First-principles data

Q: What does r²SCAN+rVV10 give for zinc phosphorus triselenide (#163)?
A: The volume is 22.8 Å³ per atom.

Q: What does DFT-r2SCAN give for YCd2 (#191)?
A: The volume is 24.3 Å³ per atom.
As measured, YCd2 (P-3m1) has a volume of 24.09 Å³/atom (diffraction).

Task: estimate the DFT-r2SCAN result for TlBiF4 (#166).
Answer: volume 18.3 Å³ per atom

Q: What does DFT-r2SCAN give for HfIrZn (#63)?
A: The volume is 16.7 Å³ per atom.